{"formula": "CSi3", "sg": "R3m", "xc": "PBE", "electronic density of states near the Fermi level (within about 0.2 eV) [states/eV per atom]": 0.184, "average band velocity magnitude at EF [10⁵ m/s]": 6.548, "G_VRH [GPa]": 54.00, "modulus of elasticity (Hill average) [GPa]": 136.3, "elastic modulus C11 [GPa]": 136.8, "elastic modulus C12 [GPa]": 24.30}
{"formula": "BaSrHfZrO6", "sg": "F-43m", "case": "+2% biaxial strain in the (001) plane, other dimensions held", "xc": "PBE", "E(ε) − E(0) [meV per atom]": 12.73, "average in-plane stress (tensile positive) [GPa]": 6.932}
{"formula": "ordered In0.25Ga0.75P0.75As0.25", "sg": "Cm", "case": "(001) biaxial strain, ε = -2%", "xc": "HSE06@PBE", "calculated energy gap [eV]": 1.76}
{"formula": "ordered SrTi0.5Hf0.5O3", "sg": "I4/m", "xc": "PBEsol", "remark": "without LO-TO splitting", "ω_max(Γ) [cm-1]": 819}
{"formula": "GeTiO4", "sg": "P312", "case": "under biaxial strain of +1% in the (0001) plane, other dimensions fixed", "xc": "rigid-ion Morse (force field)", "remark": "doubtful", "E(ε) − E(0) [meV per atom]": 3.187, "average in-plane stress (tensile positive) [GPa]": 2.273}
{"formula": "YbScSb4", "sg": "Amm2", "xc": "PET-OMat-S (machine-learned potential)", "lowest optical phonon frequency at Γ (imaginary shown as negative) [cm-1]": 21.37}
{"formula": "2H-silicon", "observed": "band gap 1.2 eV (4-layer polytype, optical transmission)", "xc": "r2SCAN", "calculated energy gap [eV]": 0.62}
{"formula": "Ba2BiTaO6", "sg": "Amm2", "case": "on the lattice of Pb2BiTaO6", "observed": "Ba2BiTaO6 (R-3): band gap 3.2 eV (film, 40 nm, optical absorption)", "xc": "HSE06@PBE", "calculated minimum direct band gap [eV]": 1.613}
{"formula": "YScGaN3", "sg": "Imm2", "case": "lattice fixed to that of YScAlN3", "xc": "r2SCAN", "calculated energy gap [eV]": 1.30}
{"formula": "ordered PtSSe0.5Te0.5", "sg": "Cm", "case": "-3% [100] uniaxial strain", "xc": "optB88-vdW", "volume per atom [Å³/atom]": 20.7}
{"formula": "InAgO", "sg": "Cmme", "xc": "LDA", "electronic density of states near the Fermi level (within about 0.4 eV) [states/eV per atom]": 0.124}
{"formula": "NbSi3C4", "sg": "P3m1", "xc": "PET-OMat-S (machine-learned potential)", "elastic modulus C44 [GPa]": 58.87, "Poisson's ratio (Hill)": 0.274, "longitudinal wave speed cL in a polycrystal [km s⁻¹]": 9.047, "transverse sound velocity vt of the polycrystalline aggregate [km s⁻¹]": 5.049, "elastic Debye temperature θD [K]": 742.1}
{"formula": "ordered In0.5Ga0.5AlO3", "sg": "Cm", "case": "(010) biaxial strain, ε = +3%", "xc": "PBEsol", "CBM effective mass [mₑ]": 0.28}
{"formula": "NiFe", "sg": "R-3m", "observed": "Fe0.5Ni0.5 (alloy, Fm-3m): saturation moment per atom 1.65 μB (magnetisation)", "xc": "LAK", "magnetic moment [μ_B/atom]": 1.80}
{"formula": "B2 MnRh", "case": "(001) biaxial strain, ε = -2%", "xc": "PBEsol", "density [g/cm³]": 9.988, "⟨dNN⟩ [angstrom]": 2.575, "shortest Rh–neighbor distance in the first coordination shell [angstrom]": 2.575, "longest Rh bond length in the first coordination shell [angstrom]": 2.575, "lattice strain perpendicular to the (001) planes [%]": 2.469}
{"formula": "magnesium metasilicate (MgSiO3)", "sg": "R3c", "case": "+1.5% [0001] uniaxial strain", "xc": "PBE", "average lateral strain [%]": -0.236}
{"formula": "Cd4AsPCl2", "sg": "Pm", "case": "ordered Pm structure with 62% unlike-atom pairs", "xc": "PBEsol", "density [g/cm³]": 4.942, "⟨dNN⟩ [angstrom]": 2.512}
{"formula": "LaSi2", "sg": "P4132", "xc": "PBEsol", "lowest optical phonon frequency at Γ (imaginary shown as negative) [cm-1]": 57.57}
{"formula": "Zr2Si2SO7", "sg": "Cm", "xc": "SCAN", "directionally averaged hole effective mass (harmonic mean) [mₑ]": 1.598}
{"formula": "InGa6Sb7", "sg": "Imm2", "case": "+1.5% [010] uniaxial strain", "xc": "r²SCAN+D3(BJ)", "E(ε) − E(0) [meV per atom]": 1.803, "uniaxial stress (tension positive) [GPa]": 1.298}
{"formula": "Cs2LiGaH4F2", "sg": "C2/m", "case": "-1% [001] uniaxial strain", "xc": "GLLB-SC", "remark": "doubtful", "directionally averaged hole effective mass (harmonic mean) [mₑ]": 1.339}
{"formula": "ordered Sn0.75Ge0.25O2", "sg": "Cmmm", "xc": "revPBE", "volume per atom [Å³/atom]": 12.0}
{"formula": "ordered W0.5Mo0.5S2", "sg": "P-6m2", "case": "under biaxial strain of +3% in the (0001) plane, other dimensions fixed", "observed": "unstrained W0.5Mo0.5S2 (alloy, P63/mmc): smallest direct gap 1.86 eV (300 K, A exciton transition energy, exciton binding not added)", "xc": "PBE0@PBE", "calculated minimum direct band gap [eV]": 2.402}
{"formula": "zirconium cobalt hydride (ZrCoH3)", "sg": "Cmcm", "case": "spin-unpolarized", "observed": "ZrCoH3 (Cmcm): a = 3.527, b = 10.463, c = 4.343 Å (powder, 298 K, diffraction, on the paper's own axes), density 6.5 g/cm³", "xc": "PBEsol", "remark": "doubtful: the k-mesh, or the interpolation on it, may be too coarse", "a [angstrom]": 3.520, "lattice parameter b [angstrom]": 10.27, "unit-cell parameter c [angstrom]": 4.220, "density [g/cm³]": 6.668}